Compound; Space group; measured; Method; Volume by a learned potential, on a structure that it relaxed and DFT didn't [Å³ per atom]; Formation energy by a learned potential, on a structure that it relaxed and DFT didn't [eV per atom]; Energy above rivals by a learned potential, on a structure that it relaxed and DFT didn't [meV per atom]
YPb; Cmcm; -; a learned potential, on a structure that the potential relaxed and DFT didn't; 27.98; -0.660; 20
FeBe2Al2; C2/m; -; a learned potential, on a structure that the potential relaxed and DFT didn't; 12.34; 0.004; 241
Li7MgB2N5; P3m1; -; a learned potential, on a structure that the potential relaxed and DFT didn't; 9.38; -0.812; 89
Cu3AsS3; R3m; Cu3AsS3 (phase not stated): formation enthalpy = -163.9 kJ/mol (298 K, EMF); a learned potential, on a structure that the potential relaxed and DFT didn't; 21.16; -0.231; 50
Ca4CrSiN6; Cm; -; a learned potential, on a structure that the potential relaxed and DFT didn't; 14.53; -1.009; 101
Cs2Co5O10; R-3m; -; a learned potential, on a structure that the potential relaxed and DFT didn't; 16.03; -1.235; 138
CaBeCl4; I41/a; -; a learned potential, on a structure that the potential relaxed and DFT didn't; 20.85; -2.204; 42
Bi3O4Cl; P4/mmm; Bi3O4Cl (C2/c): volume = 18.66 Å³/atom (293 K, diffraction); a learned potential, on a structure that the potential relaxed and DFT didn't; 16.89; -1.240; 8
Mg2Mn4Fe5Ge9; Cmm2; -; a learned potential, on a structure that the potential relaxed and DFT didn't; 14.01; -0.108; 47
PtCrO4; P21/c; -; a learned potential, on a structure that the potential relaxed and DFT didn't; 10.74; -1.240; 63
Cs3Mo3S7; P-6; -; a learned potential, on a structure that the potential relaxed and DFT didn't; 26.63; -0.997; 76
CoBeSi; Pnma; -; a learned potential, on a structure that the potential relaxed and DFT didn't; 9.81; -0.353; 30
LiRuInSn; F-43m; -; a learned potential, on a structure that the potential relaxed and DFT didn't; 16.64; -0.217; 67
SrY2TiO6; Cmc21; -; a learned potential, on a structure that the potential relaxed and DFT didn't; 14.40; -3.614; 117
Sm3Lu3MoTe2; P-62m; -; a learned potential, on a structure that the potential relaxed and DFT didn't; 27.17; -0.718; 134
Gd2OsO7; Cmcm; -; a learned potential, on a structure that the potential relaxed and DFT didn't; 13.42; -2.273; 101
La2TcO5; C2/m; -; a learned potential, on a structure that the potential relaxed and DFT didn't; 14.94; -2.987; 11
PrAlC; Cmcm; -; a learned potential, on a structure that the potential relaxed and DFT didn't; 19.28; -0.201; 213
K2Ti2Sb2O; P-6m2; -; a learned potential, on a structure that the potential relaxed and DFT didn't; 27.32; -0.904; 273
La2CdO4; I-42d; -; a learned potential, on a structure that the potential relaxed and DFT didn't; 14.75; -2.961; 91